We ran GGA-PBEsol on Ge3Si3N8 in Pm, monoclinic and found that its volume is 11.4 Å³ per atom.

When LaRu2P2 in I4/mmm, tetragonal is calculated with MACE-MPA-0 (machine-learned potential), the volume is 17.6 Å³ per atom.

When K4HgPAs in Cm, monoclinic is calculated with PET-OMat-S (machine-learned potential), the volume is 37.9 Å³ per atom.

We ran rev-vdW-DF2 on SiH in P-3m1 and found that its volume is 16.2 Å³ per atom. In the lab, it shows a volume of 17.15 Å³/atom (diffraction).

When Na6ZnS4 in P63mc, hexagonal is calculated with r2SCAN meta-GGA, the volume is 21.2 Å³ per atom.

When Fe3PtPdNi in Amm2, orthorhombic is calculated with EAM (force field), the volume is 12.4 Å³ per atom.

When WMoS2Se2 in Pm, monoclinic is calculated with rev-vdW-DF2, the volume is 19.2 Å³ per atom.

When AlInGa2As4 in Pm, monoclinic is calculated with GGA-PBE, the volume is 25.0 Å³ per atom.

When PaSO in F-43m, cubic is calculated with GGA-PBEsol, the volume is 17.7 Å³ per atom.

When BiSbTe3 in R3m, rhombohedral is calculated with PBE+D3(BJ), the volume is 32.6 Å³ per atom.

When Mn3InC in Pm-3m, cubic is calculated with r2SCAN meta-GGA (remark: doubtful), the volume is 13.5 Å³ per atom.

We ran PET-OMat-S (machine-learned potential) on Rb2MnHgF6 in Fm-3m and found that its volume is 17.8 Å³ per atom.

When Lu2Sc2As3P in I4/mmm, tetragonal is calculated with PET-MAD-S 1.6 (machine-learned potential), the volume is 21.2 Å³ per atom.

When SiGe5N8 in I-4, tetragonal is calculated with GGA-PBE, the volume is 11.3 Å³ per atom.

We ran SevenNet-0 (machine-learned potential) on Ge2SbAuTe5 in P3m1, trigonal and found that its volume is 28.7 Å³ per atom.

When Si3CO8 in C2, monoclinic is calculated with r2SCAN meta-GGA, the volume is 11.5 Å³ per atom.

We ran GGA-PBEsol on LaCo2Ge2 in I4/mmm, tetragonal and found that its volume is 16.5 Å³ per atom.

When SnGeO4 in I41/a, tetragonal is calculated with GGA-PBEsol, the volume is 10.4 Å³ per atom.

We ran GGA-PBE on Sn2GeSiN4 in Pma2, orthorhombic and found that its volume is 13.6 Å³ per atom.

When In2AlGaAs3Sb in Pm, monoclinic is calculated with GGA-PBEsol, the volume is 26.8 Å³ per atom.

When InAs is calculated with GGA-PBEsol, the volume is 28.3 Å³ per atom. Experiment gives it a volume of 27.79 Å³/atom (diffraction).

We ran GGA-PBEsol on Si3GeO8 in C2, monoclinic and found that its volume is 14.8 Å³ per atom.

We ran WC on Al3As2Sb in Imm2, orthorhombic and found that its volume is 25.3 Å³ per atom.

We ran r2SCAN meta-GGA on Ge2Si5C5 in Cm, monoclinic and found that its volume is 15.6 Å³ per atom.